formula  symmetry  system  observed  theory  remark  result
LiYF4  I41/a  -  C33 156 GPa (ultrasonic), C44 40.9 GPa (single crystal), C66 17.7 GPa (ultrasonic)  optB86b-vdW  -  elastic tensor component C33 163 GPa; elastic tensor component C44 38.6 GPa; elastic tensor component C66 22.4 GPa
CuInSiS4  I-4, tetragonal  -  -  GW (G₀W₀@r2SCAN)  -  computed energy gap 2.83 eV
(CNS3Br)(AsF6)  P-1, triclinic  -  -  r2SCAN+rVV10 shifted to the HSE06 gap  -  ideal solar cell efficiency for a 0.5 μm thick absorber with direct absorption only 12.5 %
KErO2  R-3m, rhombohedral  O self-interstitial (O(i)), at the allowed chemical potentials that minimize its formation energy  -  r2SCAN with HSE06 band edges  -  ΔEf(q = +2) with the Fermi energy at the VBM 0.96 eV
Pt2AuSi4  R-3m  197Au Mössbauer spectrum  -  r2SCAN  -  Mössbauer quadrupole splitting of gold -2.45 mm/s; main component Vzz of the EFG tensor at Au -23.1 ×10²¹ V/m²; electric field gradient asymmetry η at the gold nucleus 0.00
amorphous Al2O3 on Si  -  -  -  r2SCAN  a learned potential made the glass; this method failed its lab check  dielectric layer mass density 3.015 g/cm3; optical permittivity of the dielectric 2.713
Pd14PtTe  Amm2, orthorhombic  -  -  r2SCAN  -  main component Vzz of the EFG tensor at Pt 14.4 ×10²¹ V/m²; electric field gradient asymmetry η at the platinum nucleus 0.02
palladium diselenide (001) covered by thulium(0001)  -  -  -  r2SCAN+rVV10 with HSE06 band edges  this method failed a lab check: a barrier's change between two metals on one substrate; 4f levels left out  n-type barrier height 0.10 eV